Computed values

crystal	symmetry	case	method	volume [A^3/atom]	experimental value
Ag2CdSiS2Se2	C2	biaxially strained by -1.6% in the (001) plane	DFT (r2SCAN)	24	-
LiRuNiGa	F-43m	-	DFT (r2SCAN)	12	-
MgHgZn2TeSe3	Cm	+3% biaxial strain in the (001) plane	DFT (PBEsol)	27	-
NiPtAg12	P-1	-	hybrid DFT (HSE06)	17	-
AuCu3Sn4	P-3m1	uniaxially strained by +1% along [11-20]	DFT (PBEsol)	19	-
ordered SnSe0.75Te0.25	Cmmm	-	DFT (r2SCAN)	28	-
Pb2Cd3SeTe4	I4mm	-	MACE-MPA-0 (machine-learned potential)	31	-
CeCu2Sn2	I4/mmm	-	hybrid DFT (HSE06)	22	-
Cd6BeS3Te4	R3m	at 4 GPa	DFT (r2SCAN)	27	-
ordered GeS0.25Se0.5Te0.25	I-42m	-	r2SCAN-L	28	-
K3Ba6SbP2O3	C2/m	-	MACE-MPA-0 (machine-learned potential)	30	-
Ti4N5	I4/m	-	PET-OMat-S (machine-learned potential)	10	-
Ta12Os3Ir	I4/mmm	-	DFT (PBEsol)	17	-
bcc Ar	Im-3m	-	r2SCAN+D3(BJ)	38	-
GeSc2Te4	I-4	-	hybrid DFT (HSE06)	38	-
LiZrIrSi	F-43m	-	DFT (PBEsol)	15	-
LiLu2NbO6	P2_1/c	biaxially strained by +0.8% in the (010) plane	hybrid DFT (HSE06)	12	-
PbZnS2	I-42d	-	PET-MAD-S 1.6 (machine-learned potential)	24	-
Ge2Ga2S5	P-3m1	-	r2SCAN+rVV10	19	-
Mg2Y3	P4/mmm	at 1.5 GPa	optPBE-vdW	27	-
SrMoF6	Fm-3m	-	WC	21	-
In2Ga3N5	R3m	-	PET-MAD-S 1.6 (machine-learned potential)	13	-
Ni5Cu3In4	P3m1	-	CHGNet 0.3.0 (machine-learned potential)	14	-
AlB2-type ZrB2	P6/mmm	-	PET-OMat-S (machine-learned potential)	10	volume = 10.18 Å³/atom (diffraction)